Computed values

PET-OMat-S (machine-learned potential) run on rhombohedral intermetallic Rh3In4 (space group R-3m) finished: bulk modulus B = 117 GPa
mBEEF run on monoclinic FeAsO4 (iron(III) arsenate) (space group C2) finished: largest on-site spin moment = 4.069 Bohr magnetons; vs experiment: FeAsO4 (P21/c): ordered moment 4.01 μB (for Fe, 4.2 K, time-of-flight neutron powder diffraction)
r²SCAN+rVV10 run on tetragonal P2S2Te (space group I4/mmm) finished: calculated energy gap = 0.00 eV
r²SCAN+SOC run on tetragonal zirconium boride Zr3B2 (space group P4/mbm) finished: average volume per atom = 15.2 A^3/atom
GFN1-xTB (tight binding) run on nevskite (bismuth monoselenide), +0.75% uniaxial deformation along [1-100] finished: average volume per atom = 26.7 A^3/atom; vs experiment: unstrained BiSe (Fm-3m): volume 26.87 Å³/atom (diffraction)
r²SCAN+rVV10 run on tetragonal silver cobalt tin sulfide Ag2CoSnS4 (space group I-4), +1% (001) biaxial strain finished: largest on-site spin moment = 2.356 Bohr magnetons
PBEsol run on rhombohedral titanium vanadium carbide Ti2V2C3 (space group R3m), +2% (0001) biaxial strain finished: average volume per atom = 10.6 A^3/atom
r²SCAN run on thortveitite-type copper diarsenate finished: largest on-site spin moment = 0.706 Bohr magnetons
r²SCAN run on Cu5Al4 (space group I4/mmm) finished: a-axis lattice constant = 7.864 angstrom, unit-cell parameter c = 3.747 angstrom, crystallographic density D_x = 6.101 g/cm³, nearest-neighbor distance averaged over all atoms = 2.540 angstrom
r²SCAN run on tetragonal Hf4N2O5 (space group I4cm) (remark: doubtful: two programs disagree under PBEsol) finished: enthalpy of formation = -3.19 eV/atom
r²SCANh run on monoclinic C5H10N2Se2 (space group C2/c) finished: calculated energy gap = 3.57 eV
r²SCAN run on orthorhombic MgCd3S3Se (space group Fmm2) finished: enthalpy of formation = -0.90 eV/atom
HSE12s run on tetragonal intermetallic Li8Pb (space group I4/mmm) finished: density of states N(E) averaged over approximately E_F ± 0.2 eV = 0.322 states/eV per atom
PBEsol run on Y3TiO (space group Pm-3m), on the lattice of Y3ZrO finished: net spin moment = 0.28 Bohr magnetons per atom
PBEsol run on rhombohedral intermetallic Fe3Zn (space group R-3m), antiferromagnetic order between adjacent (11-20) planes finished: density of states N(E) averaged over approximately E_F ± 0.4 eV = 1.163 states/eV per atom, largest on-site spin moment = 1.432 Bohr magnetons, total energy with respect to the ferromagnetically initialised solution = -13.16 meV per Fe atom
rigid-ion Morse (force field) run on tetragonal calcium titanium trioxide perovskite, -1.5% (001) biaxial strain finished: average volume per atom = 11.1 A^3/atom; vs experiment: unstrained CaTiO3 (I4/mcm): volume 11.76 Å³/atom (298 K, diffraction)
LDA run on monoclinic NiSi (nickel monosilicide) (space group C2/m) finished: average volume per atom = 11.5 A^3/atom; vs experiment: NiSi (Pnma): volume 12.09 Å³/atom (diffraction)
PBEsol run on cubic spinel zinc gallium oxide, +0.5% (001) biaxial strain finished: m_e* = 0.23 m₀
HSE06 run on orthorhombic plutonium germanide PuGe (space group Pnma), +0.5% (100) biaxial strain finished: net spin moment = 2.91 Bohr magnetons per atom
r²SCAN+rVV10 run on orthorhombic intermetallic Ta3NbW2Ag2 (space group Pmm2) finished: average volume per atom = 17.1 A^3/atom
N12 run on Nb3VCo2Si4 (space group C2) finished: average volume per atom = 13.7 A^3/atom
MEAM (force field) run on PdNi2 (space group P-3m1) finished: average volume per atom = 12.5 A^3/atom
PBEsol+U run on cubic potassium sodium uranium chloride K2NaUCl6 (space group Fm-3m) (remark: doubtful) finished: calculated energy gap = 0.00 eV
HSE06 run on rhombohedral Ga3AlBSb5 (space group R3m) finished: calculated energy gap = 0.00 eV